First-principles data

Crystal; Space group; Case; Method; Remark; Volume [Å³/atom]; experiment
rhombohedral NiS; -; -; PET-OMAD-S (machine-learned potential); -; 13.2; volume = 14.02 Å³/atom (diffraction)
TiPd2; I4/mmm; -; vdW-DF2; -; 16.8; -
YBS3; C2/m; -; r²SCAN+D3(BJ)-ATM+SOC; -; 18.0; -
GaAlN₂; R-3m; -; SevenNet-l3i5 (machine-learned potential); -; 9.1; -
Co₃RhSi₈; P422; -; r²SCAN; -; 12.4; -
RuO₂; P4₂/mnm; -; HSE12s; -; 10.1; volume = 10.45 Å³/atom (diffraction)
Ra₂TlTaO₆; Fm-3m; -; LAK; -; 15.9; -
MgZr₃Pt₂AgAl₂; Amm2; -; PBEsol; -; 18.1; -
Sc₃AlN₄; Amm2; -; PBEsol; -; 13.6; -
LiO; C2/m; 3 GPa; PBEsol; -; 8.5; LiO (P63/mmc) at ambient pressure: volume = 8.37 Å³/atom (diffraction)
Hg₄SSeTe₂; R3m; -; Stillinger-Weber (force field); -; 29.9; -
MnO; Cmc2₁; ε_biax = -3% in the (001) plane; r²SCAN0; -; 12.8; unstrained MnO (Fm-3m): volume = 10.97 Å³/atom (diffraction)
PtAl₇; Fmmm; -; r²SCAN+SOC; -; 15.3; -
Ba₂ZnO₂Cl₂; C2/m; -; PBEsol; -; 22.5; -
Ni3InSn2; Cmmm; -; HSE06; -; 16.9; -
Zn₂SSe; R3m; ε_biax = +2% in the (0001) plane; Stillinger-Weber (force field); -; 21.9; -
Be2Zn3SSe4; R3m; at 2 GPa; r²SCAN+rVV10; -; 19.2; -
2H-SnS2; P-3m1; -3% uniaxial strain along [1-100]; rev-vdW-DF2; -; 22.7; -
MnPd₇; Fm-3m; -; r²SCAN; not the ground state; 14.9; -
CdInAlSe₃Te; P1; under uniaxial strain of +1.2% in the [100] direction; PBEsol; -; 28.2; -
delafossite CuGaO₂; R-3m; ε_biax = -0.5% in the (10-10) plane; r²SCAN; -; 10.8; unstrained CuGaO2 (R-3m): volume = 11.32 Å³/atom (diffraction)
MgCdHgMnO₄; Cm; -; PBEsol; not the ground state; 14.2; -
Cu₂Si; Fm-3m; -; WC; -; 13.7; -
C49 HfSi₂; Cmcm; -; PET-OMat-S (machine-learned potential); -; 16.4; volume = 16.23 Å³/atom (diffraction)
MgHg3S2Se2; R3m; -; HSE06; -; 21.5; -
BaCaTe₂; P4/mmm; -; LDA; -; 36.2; -
alpha-SnO; -; under uniaxial strain of -2% in the [110] direction; rVV10; -; 18.5; unstrained SnO (P4/nmm): volume = 18.13 Å³/atom (296 K, diffraction)
Ti₂WNi; P4/mmm; -; rVV10; -; 15.1; -
Cu₄Sn₂S₂Te₃Se; P1; -; MACE-MPA-0 (machine-learned potential); -; 25.4; -
NaS; P-6m2; -; LDA; -; 20.9; NaS (R-3m): volume = 26.23 Å³/atom (diffraction)
HgGa2S2Se2; C2; at 3 GPa; PET-OMat-S (machine-learned potential); -; 23.6; -
Ba2ScSbO6; Fm-3m; -; GAM; -; 14.4; -